With r²SCAN, we obtain for MnGaSi [I4/mmm] a density of states within about 0.2 eV of the Fermi energy of 0.458 states/eV per atom.

Calculations on thortveitite (Sc<sub>2</sub>Si<sub>2</sub>O<sub>7</sub>) (at 3 GPa) with PBEsol yield a calculated electronic band gap of 4.47 eV.

With LDA, we obtain for LiLa2NbO6 [P21/c] (-1% biaxial strain in the (001) plane) a calculated direct gap E<sub>g</sub>,dir of 3.482 eV.

Calculations on orthorhombic NaMgN [#40] with PET-MAD-S 1.6 (machine-learned potential) yield a lowest zone-center optical phonon frequency (negative if imaginary) of -107.6 cm^-1.

Calculations on hexagonal PtTiGe [#187] with HSE06 yield a lowest zone-center optical phonon frequency (negative if imaginary) of 100.3 cm^-1.

Calculations on trigonal InLuY<sub>2</sub>Mg<sub>2</sub> [#164] (+0.75% biaxial strain in the (0001) plane) with PBEsol yield a volume of 25.7 Å3/atom.

Calculations on monoclinic Ga<sub>2</sub>ZnSrO<sub>5</sub> [#5] with GW (G0W0 from r²SCAN) yield a calculated electronic band gap of 3.70 eV.

Calculations on trigonal Bi<sub>2</sub>CuNi [#164] with PET-OMat-S (machine-learned potential) yield a Hill-averaged shear modulus G<sub>H</sub> of 33.24 GPa, an isotropic Young's modulus in the Voigt–Reuss–Hill (VRH) scheme of 86.83 GPa, an elastic stiffness constant C<sub>11</sub> of 117.2 GPa, an elastic stiffness constant C<sub>12</sub> of 57.74 GPa, an elastic stiffness constant C<sub>13</sub> of 52.14 GPa and an elastic stiffness constant C<sub>33</sub> of 114.0 GPa.

With HSE06, we obtain for LaAu5 [P6/mmm] a volume of 21.2 Å3/atom.

Calculations on tetragonal Ga<sub>2</sub>AlGe [#123] with r²SCAN (remark: without LO-TO splitting) yield an ω<sub>max</sub>(Γ) of 211 cm^-1.

Calculations on monoclinic Mg<sub>2</sub>BN<sub>2</sub>Br [#15] (at 8 GPa) with r²SCAN yield a volume of 13.8 Å3/atom.

Calculations on C54 TiSi<sub>2</sub> [#70] (+2.4% uniaxial strain along [001], other dimensions held) with PBEsol+DMFT yield a calculated electronic band gap of 0.00 eV. In the lab, unstrained TiSi2 (face-centred orthorhombic, Fddd) shows a band gap of 0 eV (a metal, no gap).

Calculations on monoclinic Al<sub>3</sub>MgSr<sub>2</sub> [#8] with MACE-MPA-0 (machine-learned potential) yield a Debye temperature from elastic constants of 305.6 K.

Calculations on tetragonal AlTi<sub>3</sub> [#139] with r²SCAN yield a phonon-induced electrical resistivity parallel to the basal plane at 300 K of 37.32 uOhm cm, a 300 K lattice-scattering resistivity along c of 100.6 uOhm cm, a total EPC strength λ of 0.418 and an electron mean free path λ (300 K) of 3.283 nm. As measured, AlTi3 (P63/mmc) has a resistivity of 118 μΩ cm (295 K).

Calculations on monoclinic AlGa<sub>2</sub>ScO<sub>6</sub> [#12] with PBEsol yield a calculated electronic band gap of 1.78 eV.

With BEEF-vdW, we obtain for DyTi2Co2 [I4/mmm] (remark: doubtful: it includes the strain energy of another functional's geometry) a formation energy per atom of -0.20 eV atom⁻¹.

Calculations on orthorhombic ordered Ge<sub>0.5</sub>Si<sub>0.5</sub>O<sub>2</sub> [#47] with PBEsol yield a volume of 8.6 Å3/atom.

Calculations on cubic FeCrW<sub>2</sub> [#225] with r²SCAN (remark: without LO-TO splitting) yield an ω<sub>max</sub>(Γ) of 287 cm^-1.

With r²SCAN+D3(BJ)-ATM, we obtain for tetragonal Al<sub>3</sub>CuAs<sub>2</sub>Te<sub>2</sub> [#115] (remark: doubtful) an average high-frequency dielectric constant of 8.495 and a static refractive index n(0) averaged over directions of 2.915.

Calculations on trigonal Sc<sub>6</sub>O [#162] (at 1 GPa) with MACE-MPA-0 (machine-learned potential) yield a volume of 20.4 Å3/atom.

Calculations on cubic ZnNb<sub>6</sub>Ta [#200] with PBEsol yield an incompressibility of 179 GPa.

Calculations on CoGe2N2S2 [C2/m] (at 2 GPa) with r²SCAN+rVV10 yield a density of states within about 0.2 eV of the Fermi energy of 0.328 states/eV per atom.

Calculations on monoclinic InCdLiSe<sub>3</sub> [#8] (-1.2% biaxial strain in the (001) plane) with PBEsol yield a lowest zone-center optical phonon frequency (negative if imaginary) of 41.97 cm^-1.

With HISS, we obtain for tetragonal AuTi<sub>3</sub> [#139] (remark: doubtful) a mean Fermi speed of 2.568 10⁵ m/s.